Compound & Symmetry & System & Theory & Remark & Result & measured \\
\hline
SiH & P$\bar{3}$m1, trigonal & freestanding sheet, 2L & r²SCAN+D3(BJ) & doubtful & average interlayer spacing 4.963 Å & - \\
ordered MgTe$_{0.5}$Se$_{0.5}$ & R$\bar{3}$m, rhombohedral & - & GGA-PBEsol & - & directionally averaged hole effective mass (harmonic mean) 0.298 m0 & - \\
PbSn$_4$SeTe$_4$ & Fmm2, orthorhombic & Sb$_\text{Te}$ center (site 2 of 4), 1 out of 12 & GGA-PBE & doubtful & substitution energy 1.09 eV & - \\
In$_4$AlP$_3$SbAs & Pm, monoclinic & - & DFT-LDA & - & avg. distance from As to its 4 NNs 2.566 Å; avg. distance from Sb to its 4 NNs 2.703 Å & - \\
MnP-type platinum monogermanide & - & - & r2SCAN meta-GGA & - & heat of formation -0.48 eV/atom & formation enthalpy -90.79 kJ/mol, or -0.4705 eV/atom (direct synthesis calorimetry) \\
Ge4TeSe3 & - & sheet & HSE06@PBE & - & computed energy gap 1.44 eV & - \\
MgSnAs$_2$ & R3m, rhombohedral & - & GGA-PBE & - & unit cell dimension a 4.336 Å; c 21.05 Å; ρ$_{calc}$ 4.255 g/cm^3; average nearest-neighbour interatomic distance 2.612 Å; shortest interatomic distance 2.564 Å & - \\
Al$_5$InAs$_5$P & Cm, monoclinic & - & GGA-PBEsol & doubtful & electron effective mass 0.31 m0 & - \\
ZrTiS$_2$Se$_2$ & P3m1, trigonal & As$_\text{Se}$ center (next to 3 Ti), 25% As substitution & PBE+D3(BJ) & - & unit cell dimension a 3.543 Å; c 11.44 Å; ⟨d⟩ from the doped site to its 3 NNs 2.638 Å; per-atom volume change ΔV/V$_0$ -2.327 % & - \\
tetrataenite (NiFe) & - & (101) surface, d$_{slab}$ = 10.3 Å & r²SCAN+rVV10 & - & DOS within ~0.2 eV of E$_F$ 0.724 states/eV per atom; DOS spin polarization near E$_F$ -58.72 %; largest atomic spin magnetic moment 3.117 Bohr magnetons & - \\
PtNiSi$_2$ & Pmn2$_1$, orthorhombic & (100) surface, d$_{slab}$ = 5.2 Å & PET-OMat-S (machine-learned potential) & - & E$_{surf}$ 1.46 J/m^2 & - \\
NiPtF6 & R-3 & neutral H interstitial, 32-atom cell & WC & - & net spin magnetization integrated over the cell 7 Bohr magnetons; largest atomic spin magnetic moment 1.570 Bohr magnetons & - \\
aluminium antimonide (AlSb) & - & (100)-cut slab, about 14 Å thick, with bismuth in place of the outermost antimony & r²SCAN+rVV10 & - & DOS within ~0.2 eV of E$_F$ 0.404 states/eV per atom & - \\
KYS$_2$ & R$\bar{3}$m, rhombohedral & (11$\bar{2}$0) surface, d$_{slab}$ = 4.1 Å & GGA-PBEsol & doubtful: it includes the strain energy of another functional's geometry & E$_{surf}$ 0.56 J/m^2 & - \\
Zr$_2$InC MAX phase & - & neutral v$_\text{In}$ center, supercell size: 32 atoms & GGA-PBEsol & - & DOS within ~0.4 eV of E$_F$ 0.427 states/eV per atom & - \\
ordered Mg$_5$Al$_{0.5}$In$_{1.5}$ & Cm, monoclinic & - & GGA-PBE & - & cell volume per atom 22.9 Å³ per atom & - \\
diamond cubic elemental silicon & Fd$\bar{3}$m, cubic & (110) surface, H-terminated 9.6 Å slab & HSE06 hybrid DFT & - & computed energy gap 1.72 eV & bulk Si (diamond structure, Fd-3m): band gap 1.1 eV (0 K) \\
2H-tungsten(IV) telluride & - & freestanding sheet, 2L & DFT-LDA & doubtful & directionally averaged hole effective mass (harmonic mean) 2.189 m0 & - \\
lithium calcium orthosilicate (Li$_2$CaSiO$_4$) & I$\bar{4}$2m, tetragonal & (100) surface, d$_{slab}$ = 7.6 Å & GGA-PBEsol & - & CBM depth below vacuum 3.24 eV & - \\
Sc$_4$AlInN$_6$ & Cmmm, orthorhombic & - & PET-OMat-S+D3(BJ) (machine-learned potential) & - & Voigt–Reuss–Hill shear modulus 143.2 GPa; isotropic Young's modulus in the Voigt–Reuss–Hill (VRH) scheme 347.0 GPa; highest Γ-point phonon frequency of the simulation cell 624.3 cm-1 & - \\
ordered Mg$_{0.2}$Zn$_{0.8}$O & I4/mmm, tetragonal & (110) surface, d$_{slab}$ = 6.4 Å & GGA-PBEsol & - & E$_{surf}$ 0.80 J/m^2 & - \\
TiTaC & P3m1, trigonal & (11$\bar{2}$0) surface, d$_{slab}$ = 7.6 Å & PET-OMat-S (machine-learned potential) & - & E$_{surf}$ 2.84 J/m^2 & - \\
BaI2 & P31m & - & r2SCAN meta-GGA & - & unit cell dimension a 9.223 Å; c 5.218 Å & - \\
4H-stannic sulfide & - & - & DFT-LDA & - & computed E$_g$ (direct) 1.233 eV & SnS2 (CdI2 type (C6), P-3m1): smallest direct gap 2.88 eV (direct transition, optical absorption) \\